Calculated properties

beta-Ge3N4 (P63/m) by HSE06@PBE => calculated VBM–CBM gap 3.61 eV
InN₅Sc₂Y₂ (R3m) by r2SCAN meta-GGA => a-axis lattice constant 3.336 Å, lattice parameter c 40.36 Å
pyrite-type CdS₂, antimony atom occupying a sulfur lattice site, 1 in 16 by r2SCAN meta-GGA => a-axis lattice constant 6.411 Å, average nearest-neighbor distance at the doped site 2.410 Å, relative change in volume per atom 2.970 %
FeH₂O₂, cobalt atom occupying an iron lattice site in a sheet, 1 in 7 by HSE03 => total spin moment ms of the cell 27 Bohr magnetons, largest local spin magnetic moment μ_spin 3.694 Bohr magnetons
NbNiSi(110) slab (F-43m), 4.0 Å film by DFT (PBEsol) => surface energy γ 2.24 J/m²
ordered GaTe₀.₅Se₀.₅ (P3m1) by HSEsol => calculated lowest direct bandgap 0.879 eV [observed: GaTe0.5Se0.5 (alloy, monoclinic, C2/m): band gap = 1.8 eV (nanostructure, photoluminescence)]
F₆KRb₂V (Fm-3m) by DFT (PBEsol) (remark: doubtful) => electronic DOS in a window of about ±0.4 eV centered on the Fermi energy 0.383 states/eV per atom, spin polarization around the Fermi energy 100 %
GeMoSi (Pmn2₁), tungsten atom occupying a molybdenum lattice site (next to 5 Ge and 4 Si), 25% W by DFT (PBE) => electronic DOS in a window of about ±0.4 eV centered on the Fermi energy 0.121 states/eV per atom